First-principles data

alpha-NaFeO2-type SrHfN2 [R-3m]
functional: hybrid DFT (HSE06)
volume: 14.2 Å3/atom

tetragonal Ca2ScCSb [P4/mmm]
functional: r²SCAN+rVV10
volume: 22.1 Å3/atom

tetragonal CsNaTe [P4/nmm]
functional: hybrid DFT (HSE06)
volume: 40.7 Å3/atom

orthorhombic AlHfTaO6 [Fdd2]
functional: DFT (PBE)
volume: 12.6 Å3/atom

orthorhombic ScMoI2Cl4 [Pmma]
functional: r²SCAN+U
volume: 33.9 Å3/atom

monoclinic Zr4I5Br3 [Cm]
functional: HSEsol
volume: 30.3 Å3/atom

orthorhombic LaCuGa [Pnma]
functional: r²SCAN+rVV10
volume: 20.4 Å3/atom

triclinic SnGe8Si [P1], no spin
functional: DFT (r2SCAN)
volume: 23.6 Å3/atom

cubic GdAuSn [F-43m]
functional: DFT (r2SCAN)
volume: 25.6 Å3/atom

monoclinic Mn3Fe2Se6 [C2]
functional: DFT (r2SCAN)
volume: 24.6 Å3/atom

rhombohedral rubidium indium diselenide [R-3m]
functional: r²SCAN+rVV10
volume: 28.4 Å3/atom
measured: RbInSe2 (C2/c): volume 32.77 Å³/atom (diffraction)

ReMnGe3 [Pnc2]
functional: DFT (r2SCAN)
volume: 15.5 Å3/atom

RbGeCl3 [Ama2]
functional: HSEsol
volume: 31.1 Å3/atom
measured: RbGeCl3 (P21/m): volume 30.86 Å³/atom (diffraction)

orthorhombic TaNbNi4Ir2 [Amm2]
functional: DFT (r2SCAN)
volume: 13.1 Å3/atom

Hf3Ta3Ga2B [P-62m], no spin
functional: DFT (r2SCAN)
volume: 17.1 Å3/atom

cubic Sr3GeO5 [P-43m]
functional: hybrid DFT (HSE06)
volume: 16.6 Å3/atom

tetragonal Cs2BeMn2Se4 [P42/nnm]
functional: r²SCAN+rVV10
volume: 28.1 Å3/atom

tetragonal RuSbO4 [I41md]
functional: DFT (r2SCAN)
volume: 11.3 Å3/atom

tetragonal Zr2TiGeO8 [I-42m]
functional: DFT (r2SCAN)
volume: 10.4 Å3/atom

defect pyrochlore RbFe2F6
functional: DFT (r2SCAN)
volume: 14.5 Å3/atom
measured: volume 14.78 Å³/atom (296 K, diffraction)

CdMnO3 [R-3]
functional: DFT (PBE)
volume: 11.6 Å3/atom

monoclinic TlSc2F7 [C2/m]
functional: r²SCAN+rVV10
volume: 16.3 Å3/atom

BiGeOsO6 [P312]
functional: DFT (r2SCAN)
volume: 12.5 Å3/atom

monoclinic ThGe2O6 [C2/m]
functional: DFT (r2SCAN)
volume: 12.4 Å3/atom